DFT results

Co2NiPt (I4/mmm) / DFT (PBEsol) / density of states within about 0.2 eV of the Fermi level: 1.112 states/eV per atom / mean Fermi velocity: 3.047 10⁵ m/s / spin polarisation near the Fermi level: -68.29 % / largest spin moment on one atom: 1.732 μB
tetragonal MgO (P42/mnm, no. 136), -1% uniaxial strain along [001] / DFT (PBEsol) / volume: 12 Å³ per atom [measured: unstrained MgO (Fm-3m): volume = 9.34 Å³/atom (diffraction)]
HfSiC2 (P63mc) / DFT (PBE) / computed smallest direct gap: 1.059 eV
hexagonal BN (P63/mmc, no. 194), started as NiAs type / DFT-LDA (remark: doubtful: it includes the strain energy of another functional's geometry) / energy relative to the P63/mmc structure: 1685 meV/atom
tetragonal ordered PbZr0.5Ti0.5O3 (I4/m, no. 87), +3% biaxial strain in the (001) plane / DFT (PBE) / hole mass (harmonic mean over directions): 0.651 m_e / energy relative to the unstrained cell: 19.01 meV/atom / mean in-plane stress, positive in tension: 7.369 GPa
MoReS4, 2D sheet, +3% biaxial strain in its plane / DFT (PBEsol) / work function: 4.5 eV
orthorhombic ordered W0.5Mo0.5 (Cmmm, no. 65), -1% biaxial strain in the (100) plane / DFT (PBE) / volume: 16 Å³ per atom
rhombohedral ordered Sn0.5Ge0.5Si2N4 (R3m, no. 160) / GFN1-xTB (tight binding) / mean electron effective mass: 0.48 electron masses
Hg3S2Te (C2), +3.6% biaxial strain in the (100) plane / DFT-LDA / computed band gap: 0.5 eV
trigonal TaMoS2Se2 (P3m1, no. 156), -1.5% biaxial strain in the (0001) plane / PBE+D3(BJ) / strain normal to the (0001) plane: 0.531 %
HfO2, sheet / PBEsol+SOC / mean electron effective mass: 1.03 electron masses
tetragonal Mg3SSe2 (I-4m2, no. 119) / DFT (PBEsol) / static dielectric constant: 7
cubic CaTiO3 (Pm-3m, no. 221) / B3LYP / computed band gap: 3.6 eV [measured: CaTiO3 (orthorhombic perovskite, Pnma): band gap = 3.62 eV (powder, 300 K, UV-vis diffuse reflectance)]
rhombohedral BaFe2TiO6 (R3, no. 146) / PBE+U (remark: doubtful) / mean electron effective mass: 5.14 electron masses
wurtzite CdTe (P63mc) / DFT (PBEsol) (remark: doubtful) / static dielectric constant: 12 [measured: CdTe (zincblende, F-43m): static permittivity = 10.2 (300 K)]
hexagonal HfSeTe (P-6m2, no. 187) / PBE+D3(BJ) / density: 8.070 g/cm³ / mean distance to the nearest neighbour: 2.788 Å / lattice constant a: 3.714 Å / lattice constant c: 13.26 Å / mean distance from the Hf site to its 6 nearest neighbours: 2.788 Å
monoclinic ordered In0.2Al0.2Ga0.6Sb (Pm, no. 6), +2% uniaxial strain along [001] / DFT-LDA / computed band gap: 0.0 eV
MgPbF4 (Pmn21) / HSE06@PBE / computed smallest direct gap: 5.984 eV
alpha-quartz GeO2 (P3221, no. 154) / DFT-LDA / volume: 12 Å³ per atom [measured: volume = 13.54 Å³/atom (298 K, diffraction)]
trigonal GeInSb3Te7 (P3m1, no. 156) / r2SCAN+rVV10 / density of states within about 0.4 eV of the Fermi level: 0.155 states/eV per atom
monoclinic ordered Mg0.25Cd0.5Zn0.25O (Pm, no. 6) / HSE06@PBE / computed smallest direct gap: 2.036 eV
orthorhombic MnZnGeO4 (Pnma, no. 62) / PBE+U / net magnetic moment: 0.0 μB per atom
tetragonal ordered Ge0.125Si0.875 (I-42m, no. 121) / DFT (PBE) / volume: 21 Å³ per atom
rhombohedral BP (R3m, no. 160) / DFT-LDA / elastic constant C33: 18.91 GPa / elastic constant C44: 8.56 GPa / Poisson's ratio (Hill average): 0.210 [measured: BP (F-43m): Poisson's ratio = 0.15 (polycrystal, derived from nanoindentation modulus and X-ray bulk modulus)]
tetragonal WMoRuO9 (P4mm, no. 99), -1% biaxial strain in the (110) plane / PET-OMat-S (machine-learned potential) / energy relative to the unstrained cell: 3.326 meV/atom / mean in-plane stress, positive in tension: -3.881 GPa
rhombohedral ordered ScTa0.5Nb0.5Se3 (R3, no. 146), +2% biaxial strain in the (0001) plane / DFT (PBE) / density of states within about 0.2 eV of the Fermi level: 0.558 states/eV per atom / energy relative to the unstrained cell: 5.454 meV/atom / mean in-plane stress, positive in tension: 1.883 GPa
HfZr3O8 (Pm), -2.4% biaxial strain in the (001) plane / DFT (PBEsol) / lattice constant a: 5.249 Å / lattice constant b: 3.329 Å / lattice constant c: 7.800 Å / density: 7.069 g/cm³ / mean distance to the nearest neighbour: 2.091 Å / shortest distance from Zr to its first shell of neighbours: 2.054 Å
α-Ti (P63/mmc, no. 194), +4.5% uniaxial strain along [11-20] / GFN1-xTB (tight binding) / energy relative to the unstrained cell: 17.57 meV/atom / uniaxial stress, positive in tension: 6.061 GPa
monoclinic ordered W0.5Mo0.5Se1.75Te0.25 (Pm, no. 6) / HSE06@PBE / computed smallest direct gap: 1.651 eV
hexagonal GdAuIn (P-62m, no. 189), +1.5% shear strain between [11-20] and [0001] / DFT (PBE) / largest spin moment on one atom: 6.788 μB / energy relative to the unstrained cell: 0.850 meV/atom / shear stress: 0.757 GPa
rhombohedral ordered Ge0.5Si0.5N (R3m, no. 160) / HSE06@PBE / computed band gap: 2.4 eV
trigonal CeCuSiH (P-3m1, no. 164) / DFT (PBE) (remark: doubtful) / elastic constant C44: 76.61 GPa / Poisson's ratio (Hill average): 0.208 / longitudinal speed of sound in a polycrystal: 5.339 km/s / transverse speed of sound in a polycrystal: 3.241 km/s / elastic Debye temperature: 431.9 K